Calculated properties

G0W0@r2SCAN (with r2SCAN's spin-orbit coupling added) predicts that Ba3P2Se8 (P-3m1) has a calculated Eg^dir (G0W0+SOC) of 2.08 eV.

DFT-r2SCAN gives rhombohedral Pd2Sn3Bi (R3m) a D_calc of 9.08 g cm⁻³, an E_hull (compound itself excluded from the hull) of 57 meV/atom, an atomization energy per atom of 3.66 eV atom⁻¹ and a DOS at the Fermi level of 0.38 per eV per atom.

r2SCAN+rVV10 gives monoclinic Y4BiO4Cl (C2/m) a heat of formation of -3.21 eV atom⁻¹.

r2SCAN+D4 gives triclinic As5N2S8Cl5 (P1) a volume of 25.8 Å³ per atom.

r2SCAN+rVV10 gives monoclinic AgCuGeTe3 (Cc) a D_calc of 6.10 g cm⁻³, an E_hull (compound itself excluded from the hull) of 15 meV/atom and an atomization energy per atom of 3.21 eV atom⁻¹.

r2SCAN+U gives MnFeAlO4 (Imma) a net spin moment of 0.00 Bohr magnetons per atom.

DFT-r2SCAN predicts that tetragonal K2AgF5 (P4/mmm) has a calculated minimum direct band gap of 0.55 eV.

DFT-PBE predicts that tetragonal LaAgSi (I41md) has a volume of 23.9 Å³ per atom.

r2SCAN+rVV10 gives monoclinic ordered CsIn0.5Ga0.5Se2 (C2/m) a volume of 32.8 Å³ per atom.

r2SCAN+U fit to orders, Monte Carlo gives cubic RbCo2F6 (F-43m) (transition: Curie) a Curie temperature from exchange parameters fitted to energies of magnetic configurations of 284 K.

HSE06 with spin-orbit coupling gives CaAl2Si2-type BaCd2As2 a difference between the direct and fundamental band gaps (HSE06+SOC) of 0.00 eV and a decrease in the HSE06 bandgap on including SOC of 0.11 eV.

DFT-HSE06 gives monoclinic Na2Ag2SnO4 (C2/m) a calculated minimum direct band gap of 2.71 eV.

DFT-r2SCAN gives trigonal Co2Ag15O3 (P-3m1) a volume of 15.2 Å³ per atom.

DFT-HSE06 gives Cs3Hg2Cl7 (Pmm2) a calculated Eg of 3.58 eV.

DFT-r2SCAN predicts that DyRhGe2 (Immm) (remark: 4f moments left out) has a net spin moment of 0.00 Bohr magnetons per atom.

As measured, VMoO5 (P4/n) has an ordered moment of 0.41 μB (for V, 2 K, neutron powder diffraction). r2SCAN+U predicts that VMoO5 (P4/n) has a maximum atomic magnetic moment μ_max of 0.37 μ_B and an energy of the lowest non-ferromagnetic order relative to the ferromagnetic state of -29 meV per magnetic atom.

r2SCAN+rVV10 gives orthorhombic SrCu2O3 (Cmmm) a D_calc of 5.60 g cm⁻³, an E_hull (compound itself excluded from the hull) of 12 meV/atom and an atomization energy per atom of 4.71 eV atom⁻¹.

DFT-r2SCAN predicts that Rb2MgSiS4 (C2) has an ion-clamped dielectric constant (r²SCAN) of 3.29.

DFT-r2SCAN predicts that tetragonal CsAgTe (P4/nmm) has a heat of formation of -0.74 eV atom⁻¹.

DFT-PBE predicts that rhombohedral HfOS (R3m) has a heat of formation of -2.40 eV atom⁻¹.

DFT-r2SCAN gives monoclinic CuPdF6 (C2) a volume of 11.4 Å³ per atom.

DFT-PBEsol predicts that Na2CuBe3P3 (P63mc) has a calculated minimum direct band gap of 1.10 eV.

DFT-r2SCAN predicts that Ca2DyPt7P3 (I-4m2) has a D_calc of 12.43 g cm⁻³, an E_hull (compound itself excluded from the hull) of -61 meV/atom and a DOS at the Fermi level of 0.30 per eV per atom.

DFT-r2SCAN gives tetragonal MgZrN2 (I41/amd) a D_calc of 5.21 g cm⁻³, an E_hull (compound itself excluded from the hull) of -112 meV/atom and an atomization energy per atom of 5.85 eV atom⁻¹.

DFT-PBE predicts that tetragonal LiTbAs (P4/nmm) (remark: 4f moments left out) has a net spin moment of 0.00 Bohr magnetons per atom.

DFT-r2SCAN gives tetragonal SrCaBi (I4/mmm) a heat of formation of -0.85 eV atom⁻¹.

r2SCAN+rVV10 gives Tl2TiBr6 (P21/c) a volume of 29.9 Å³ per atom.

r2SCAN+U+rVV10 gives monoclinic AgFe2OCl5 (Cm) a heat of formation of -0.99 eV atom⁻¹.

r2SCAN+U+rVV10 fit to orders, Monte Carlo gives tetragonal CsMoCl4 (P4/mmm) (transition: Néel) a T_N from exchange constants fitted to spin-configuration energies of 169 K.

DFT-r2SCAN predicts that YPd2O4 (I41/a) has a volume of 11.8 Å³ per atom.

DFT-r2SCAN predicts that monoclinic BiMgS2Br (C2/m) has a net spin moment of 0.00 Bohr magnetons per atom.

r2SCAN+U (on a learned potential's structures, which DFT didn't relax again where its forces were small, with any size correction from that potential's own relaxations) gives CaMnCr2O6 (Amm2) (ion: Ca, by: vacancy, directions: 1) a migration barrier for vacancy-mediated Ca diffusion of 0.76 eV.